Benchmark for La7Ni16 (I-42m)

Volume. Calculations give 16.51 Å³/atom with r²SCAN and 16.04 Å³/atom with PBEsol. Measurements give 17.06 Å³/atom (diffraction).